Simulation summary

In4GaAs4Sb in I-4m2, tetragonal, +0.75% biaxial strain parallel to (001) by DFT (r2SCAN) (remark: without LO-TO splitting) -> highest-frequency Γ mode without LO–TO splitting 236 1/cm
AlSnTe3 in P-31m, trigonal, +2% biaxial strain in (0001), no Poisson relaxation by DFT (LDA) (remark: without LO-TO splitting) -> highest-frequency Γ mode without LO–TO splitting 266 1/cm
scandium monogermanide in Cmcm, orthorhombic by PET-OMAD-S (machine-learned potential) (remark: without LO-TO splitting) -> highest-frequency Γ mode without LO–TO splitting 268 1/cm
Zn3HgW2O8 in P1, +2.4% uniaxial strain along [001], other dimensions held by DFT-PBEsol (remark: without LO-TO splitting) -> highest-frequency Γ mode without LO–TO splitting 881 1/cm
Hf3In2Al in P4/mmm, tetragonal by MACE-MPA-0 (machine-learned potential) (remark: without LO-TO splitting) -> highest-frequency Γ mode without LO–TO splitting 258 1/cm
SnPtS2TeSe in C2/m, monoclinic, +2.4% [010] uniaxial strain, lateral dimensions fixed by r2SCAN+D3(BJ) (remark: without LO-TO splitting) -> highest-frequency Γ mode without LO–TO splitting 311 1/cm
Cu2TlGaSe4 in I-42m, tetragonal by MACE-MPA-0+D3(BJ) (machine-learned potential) (remark: without LO-TO splitting) -> highest-frequency Γ mode without LO–TO splitting 228 1/cm
Mg2HgZn2Te5 in R3m, rhombohedral, applied [0001]–[11-20] shear of +6.75% by PET-OMAD-S (machine-learned potential) (remark: without LO-TO splitting) -> highest-frequency Γ mode without LO–TO splitting 275 1/cm
Sc2PN in P4/mmm, tetragonal, at 4.5 GPa by PET-OMat-S (machine-learned potential) (remark: without LO-TO splitting) -> highest-frequency Γ mode without LO–TO splitting 449 1/cm
MgOF in C2/m, monoclinic by r2SCAN+D3(BJ) (remark: without LO-TO splitting) -> highest-frequency Γ mode without LO–TO splitting 1005 1/cm
BaBi2O4 in C2/m, -1.2% biaxial strain in the (100) plane by rVV10 (remark: without LO-TO splitting) -> highest-frequency Γ mode without LO–TO splitting 610 1/cm
TaNbRh2Pt2Zn2 in C222, orthorhombic by hybrid DFT (HSE06) (remark: without LO-TO splitting) -> highest-frequency Γ mode without LO–TO splitting 252 1/cm
La4Lu2O9 in P-3m1, trigonal by MACE-MPA-0 (machine-learned potential) (remark: without LO-TO splitting) -> highest-frequency Γ mode without LO–TO splitting 531 1/cm
TiTaWMo in Pmmm, orthorhombic by DFT (r2SCAN) (remark: without LO-TO splitting) -> highest-frequency Γ mode without LO–TO splitting 271 1/cm
CsCuSe in Cmcm, -2.4% uniaxial strain along [100] by MACE-MPA-0+D3(BJ) (machine-learned potential) (remark: without LO-TO splitting) -> highest-frequency Γ mode without LO–TO splitting 323 1/cm
BaCa3S4 in P4/mmm by DFT-PBEsol (remark: without LO-TO splitting) -> highest-frequency Γ mode without LO–TO splitting 289 1/cm
CaPb2SnTe4 in P4/mmm, tetragonal, +1.2% biaxial strain parallel to (001) by DFT-PBEsol (remark: without LO-TO splitting) -> highest-frequency Γ mode without LO–TO splitting 149 1/cm
CsPSSe2 in Immm by DFT (r2SCAN) (remark: without LO-TO splitting) -> highest-frequency Γ mode without LO–TO splitting 518 1/cm
Hf4InGaC2 in P-6m2, hexagonal by SevenNet-0 (machine-learned potential) (remark: without LO-TO splitting) -> highest-frequency Γ mode without LO–TO splitting 503 1/cm
CrCu5 in P4/mmm, tetragonal by MACE-MPA-0 (machine-learned potential) (remark: not the ground state; without LO-TO splitting) -> highest-frequency Γ mode without LO–TO splitting 224 1/cm
NaMgLa2 in Pmm2, orthorhombic by DFT-PBEsol (remark: without LO-TO splitting) -> highest-frequency Γ mode without LO–TO splitting 178 1/cm
GaAl4N5 in I-4 by PET-MAD-S 1.6 (machine-learned potential) (remark: without LO-TO splitting) -> highest-frequency Γ mode without LO–TO splitting 728 1/cm
HgMg4S5 in I-4m2, tetragonal by DFT-PBEsol (remark: without LO-TO splitting) -> highest-frequency Γ mode without LO–TO splitting 394 1/cm
Ni6HfAl in P-6m2, hexagonal by DFT-PBEsol (remark: without LO-TO splitting) -> highest-frequency Γ mode without LO–TO splitting 309 1/cm
Tl2Ga2Se3Te in R3m, rhombohedral, +0.8% biaxial strain parallel to (0001) by PET-OMat-S+D3(BJ) (machine-learned potential) (remark: without LO-TO splitting) -> highest-frequency Γ mode without LO–TO splitting 272 1/cm
Ba3SrC8 in C2, monoclinic, applied [100]–[010] shear of +3.6% by hybrid DFT (HSE06) (remark: without LO-TO splitting) -> highest-frequency Γ mode without LO–TO splitting 1943 1/cm
MnCu4In in F-43m, cubic, +2% [110] uniaxial strain by DFT-PBEsol (remark: without LO-TO splitting) -> highest-frequency Γ mode without LO–TO splitting 342 1/cm
Ta2Nb2Pt in Cm, +3.6% uniaxial strain along [010], other dimensions held by DFT-PBEsol (remark: without LO-TO splitting) -> highest-frequency Γ mode without LO–TO splitting 227 1/cm
TaNbRuN3 in Amm2 by DFT-PBEsol (remark: without LO-TO splitting) -> highest-frequency Γ mode without LO–TO splitting 606 1/cm
silicon(IV) selenide in P-3m1, trigonal by optB88-vdW (remark: without LO-TO splitting) -> highest-frequency Γ mode without LO–TO splitting 450 1/cm [experiment: SiSe2 (bulk chain structure of edge-sharing tetrahedra, Ibam): highest zone-centre phonon 515 cm⁻¹ (Raman)]
HgCd3Te4 in Amm2, orthorhombic, fixed HgZn3Te4 cell by CHGNet 0.3.0 (machine-learned potential) (remark: without LO-TO splitting) -> highest-frequency Γ mode without LO–TO splitting 162 1/cm
Cu2SnCl6 in R3 by PET-OMAD-S+D3(BJ) (machine-learned potential) (remark: without LO-TO splitting) -> highest-frequency Γ mode without LO–TO splitting 305 1/cm